DFT results

Within r²SCAN+rVV10, AlCoPtMn in #216 is found to have an average DOS within approximately ±0.2 eV of the Fermi level of 0.208 states/eV per atom, an average band velocity magnitude at E_F of 7.911 10⁵ m/s, a spin polarization near E_F of 75.85 % and a maximum spin magnetic moment on a single atom of 3.628 μ_B.
Ta₂WSi₂C₅ in #160 was studied in optB88-vdW, where its average DOS within approximately ±0.2 eV of the Fermi level equals 0.397 states/eV per atom.
Mo₂N (dimolybdenum nitride) in #162 was studied in r²SCAN+rVV10, where its average DOS within approximately ±0.2 eV of the Fermi level equals 0.624 states/eV per atom.
Within r²SCAN, Y2Mn3NiSi4 in P-4m2 is found to have an average DOS within approximately ±0.2 eV of the Fermi level of 0.438 states/eV per atom, a spin polarization near E_F of 6.07 % and a maximum spin magnetic moment on a single atom of 3.368 μ_B.
CuAl₂ (copper dialuminide) in #139 was studied in HISS, where its average DOS within approximately ±0.2 eV of the Fermi level equals 0.288 states/eV per atom, its average band velocity magnitude at E_F equals 13.79 10⁵ m/s, its arithmetic mean of the Voigt and Reuss shear moduli equals 20.34 GPa, its Young's modulus E in the Hill approximation equals 57.25 GPa and its Hill-averaged Poisson ratio equals 0.407. Experiment gives CuAl2 (I4/mcm) a shear modulus of 41.4 GPa (4.2 K, ultrasonic pulse-echo) and a Poisson's ratio of 0.34. Experiment gives CuAl2 (theta phase, I4/mcm) a Young's modulus of 109.9 GPa (4.2 K, pulse-echo-overlap ultrasound).
Within AM05, SnCr₃ in #223 is found to have an average DOS within approximately ±0.2 eV of the Fermi level of 0.948 states/eV per atom.
Within PBEsol, L12 ZrIr3 in Pm-3m is found to have an average DOS within approximately ±0.2 eV of the Fermi level of 0.687 states/eV per atom, an average band velocity magnitude at E_F of 5.194 10⁵ m/s, an arithmetic mean of the Voigt and Reuss shear moduli of 166.7 GPa, a Young's modulus E in the Hill approximation of 422.1 GPa, an elastic constant C11 of 446.9 GPa and an elastic constant C12 of 227.1 GPa.
Cu₂LaMgSb₂ in #164 was studied in HSE06, where its average DOS within approximately ±0.2 eV of the Fermi level equals 0.261 states/eV per atom.
Cr₂VB₄ in #71 was studied in LDA, where its average DOS within approximately ±0.2 eV of the Fermi level equals 0.606 states/eV per atom.
Within r²SCAN, Ni₃CoFe₆ in #99 is found to have an average DOS within approximately ±0.2 eV of the Fermi level of 0.633 states/eV per atom, a spin polarization near E_F of -57.83 % and a maximum spin magnetic moment on a single atom of 2.824 μ_B.
Ti₂HfInN₄ in #10 (+6.75% shear, axes [001] and [010]) was studied in OFR2, where its average DOS within approximately ±0.2 eV of the Fermi level equals 0.482 states/eV per atom.
β-molybdenum monoboride in #63 (-0.5% (100) biaxial strain) was studied in r²SCAN, where its average DOS within approximately ±0.2 eV of the Fermi level equals 0.427 states/eV per atom, its average band velocity magnitude at E_F equals 5.960 10⁵ m/s, its energy relative to the unstrained structure equals 0.992 meV per atom and its direction-averaged in-plane stress σ_ip (positive for tension) equals -3.143 GPa.
Within PBEsol, Nb4V2Mo3 in P-3m1 (+2% biaxial strain in the (0001) plane) is found to have an average DOS within approximately ±0.2 eV of the Fermi level of 1.001 states/eV per atom and a direction-averaged in-plane stress σ_ip (positive for tension) of 5.187 GPa.
Within HSE06+D3(BJ), 1T-molybdenum disulfide in #164 (2 GPa) is found to have an average DOS within approximately ±0.2 eV of the Fermi level of 0.283 states/eV per atom and an average band velocity magnitude at E_F of 5.439 10⁵ m/s.
Within PBEsol, Nb5Te4 in I4/m (+1% biaxial strain in the (001) plane) is found to have an average DOS within approximately ±0.2 eV of the Fermi level of 0.580 states/eV per atom, an energy relative to the unstrained structure of 2.043 meV per atom and a direction-averaged in-plane stress σ_ip (positive for tension) of 1.729 GPa.
PtRuTa₂ in #65 (-1.6% uniaxial strain parallel to [001]) was studied in r²SCAN-L, where its average DOS within approximately ±0.2 eV of the Fermi level equals 0.548 states/eV per atom.